Simulation summary

With DFT-r2SCAN, we obtain for thoria (space group I41/amd) an E − E_fluorite of 263.3 meV per atom.
With DFT-PBE, we obtain for BaCd2PAs (space group P4mm) (on the lattice of BaCa2PAs) (remark: doubtful) a stiffness matrix element C44 of 6.36 GPa, a Poisson's ratio (Voigt–Reuss–Hill average) of 0.226, a longitudinal acoustic velocity (polycrystalline average) of 2.323 km s⁻¹, a polycrystalline transverse sound velocity of 1.382 km s⁻¹ and a Debye temperature Θ_D from the average sound velocity of 137.0 K.
Calculations on LiIn3 (space group Pm-3m) with PET-OMat-S (machine-learned potential) yield an atomic volume of 24.0 Å³ per atom.
Calculations on NbWMo2Ge8 (space group Pmmm) with PBE+rVV10L yield a formation enthalpy of -0.17 eV/atom.
With DFT-r2SCAN, we obtain for InGe (space group F-43m) a DOS within ~0.2 eV of E_F of 0.662 states/eV per atom, a mean magnitude of the group velocity on the Fermi surface of 7.096 10⁵ m/s, a stiffness matrix element C11 of 43.40 GPa, a stiffness matrix element C12 of 47.24 GPa and a stiffness matrix element C44 of 0.50 GPa.
With vdW-DF-cx, we obtain for HfTiSi4 (space group Amm2) (remark: doubtful: the average over energy may be far from the value at the Fermi level itself, and can even change the other way) a DOS within ~0.2 eV of E_F of 0.236 states/eV per atom.
With DFT-PBE, we obtain for Rh3Co2B2C2 (space group P63/mmc) an atomic volume of 9.9 Å³ per atom.
Calculations on YGaN2 (space group P3m1) with DFT-PBE (remark: doubtful: it includes the strain energy of another functional's geometry) yield a formation enthalpy of -0.99 eV/atom.
With PBEsol+D3(BJ), we obtain for GaAl5P3As3 (space group P3m1) a conduction-band effective mass of 0.33 m0.
Calculations on γ-MgH2 (space group Pbcn) (started as Pbcn) with DFT-PBEsol yield a calculated band gap of 3.41 eV.
With rev-vdW-DF2, we obtain for NbMoS3Se (space group P3m1) (under an applied pressure of 0.5 GPa) an atomic volume of 19.3 Å³ per atom.
With DFT-r2SCAN, we obtain for ZnIn2S4 (space group I-4) a density ρ of 4.155 g/cm3, an average nearest-neighbor distance of 2.385 Å, a cell parameter a of 5.497 Å, a c-axis length of 11.20 Å and a mean In-site bond distance (CN = 4) of 2.478 Å. Experimentally, ZnIn2S4 (layered hexagonal) has a density of 4.38 g/cm³.
Calculations on wurtzite aluminium phosphide ((11-20) biaxial strain, ε = -1.2%) with MACE-MPA-0+D3(BJ) (machine-learned potential) yield an atomic volume of 20.0 Å³ per atom.
Calculations on HfVSe4 (space group Cmmm) with DFT-PBEsol yield a density ρ of 6.614 g/cm3, an average nearest-neighbor distance of 2.498 Å, a cell parameter a of 8.653 Å, a unit-cell edge length b of 8.771 Å, a c-axis length of 3.608 Å and a mean Se-site bond distance (CN = 3) of 2.545 Å.
With PET-MAD-S 1.6+D3(BJ) (machine-learned potential), we obtain for calcium metaniobate (space group Pbcn) ((001) biaxial strain, ε = +1.5%) a strain-induced change in total energy of 2.787 meV per atom and a mean in-plane stress σ_∥ (positive = tensile) of 2.290 GPa.
Calculations on InAlN2 (space group R-3m) with DFT-PBEsol yield an atomic volume of 10.4 Å³ per atom.
With DFT-PBEsol, we obtain for MgIr2O4 (space group Fd-3m) ((001) biaxial strain, ε = +3%) a lowest optical-branch frequency at the BZ center (negative for an imaginary mode) of 125.3 cm-1.
With rSCAN, we obtain for Ta2WMoP4 (space group P3m1) a DOS within ~0.2 eV of E_F of 0.410 states/eV per atom.
Calculations on MgZnO2 (space group Pm) (sheared by +0.75% between the [001] and [010] axes) with DFT-PBEsol yield an average nearest-neighbor distance of 1.970 Å, a minimum first-shell coordination distance d_min of Zn of 1.969 Å and a maximum first-shell Zn–neighbour separation r_max of 1.987 Å.
Calculations on MoReS4 (space group P-6m2) (under an applied pressure of 1 GPa) with PBE+D3(BJ) yield a (V − V_0)/V_0 of -1.854 %.
Calculations on cesium iodide (space group Fm-3m) ((111) biaxial strain, ε_∥ = +3%, ε_⊥ = 0) with DFT-PBEsol (remark: without LO-TO splitting) yield a highest optical phonon frequency at Γ of 53 cm-1. Measurements on unstrained CsI (Pm-3m) find a highest zone-centre phonon of 63.71 cm⁻¹ (measured phonon dispersion).
With PW91, we obtain for elemental silver (space group Fm-3m) a DOS within ~0.2 eV of E_F of 0.261 states/eV per atom and a mean magnitude of the group velocity on the Fermi surface of 14.27 10⁵ m/s.
With DFT (LDA), we obtain for CdCl2 (space group Ibam) a calculated band gap of 2.79 eV. Experiment gives CdCl2 (R-3m) a band gap of 6.4 eV (single crystal, near-normal-incidence reflectance).
With DFT-PBEsol, we obtain for K2AuMnF6 (space group Fm-3m) (with the lattice vectors of K2AgMnF6) an average nearest-neighbor distance of 2.180 Å and a mean Au-site bond distance (CN = 6) of 2.325 Å.
With DFT-PBEsol, we obtain for CoPt2Ni3 (space group Cm) (+0.8% biaxial strain in the (100) plane) a calculated band gap of 0.00 eV.
Calculations on PtBrCl (space group Cc) with rev-vdW-DF2 yield a conduction-band effective mass of 0.58 m0.
With DFT-PBE, we obtain for a two-dimensional crystal of InGaSeTe (biaxial in-plane strain ε = -1.2%) a calculated E_g (direct) of 0.394 eV.
With MACE-MPA-0+D3(BJ) (machine-learned potential), we obtain for InGaAl4N6 (space group P3m1) a K_0 of 171 GPa.
With WC, we obtain for a sheet of ZrPtSe2Te2 (remark: doubtful) an electron affinity of 4.55 eV.
Calculations on Li4SnSiP4 (space group Amm2) with DFT-PBEsol yield a formation enthalpy of -0.17 eV/atom.
Calculations on In2B4N3P3 (space group Amm2) (at 2 GPa) with PBE+D3(BJ) yield an atomic volume of 14.4 Å³ per atom.
With DFT-PBEsol, we obtain for Rb2PbCdCl6 (space group P4/mmm) (under an applied pressure of 4.5 GPa) a cell parameter a of 5.236 Å, a c-axis length of 10.25 Å, a density ρ of 4.156 g/cm3, an average nearest-neighbor distance of 2.746 Å, a minimum first-shell coordination distance d_min of Cl of 2.431 Å and a maximum first-shell Cl–neighbour separation r_max of 2.618 Å.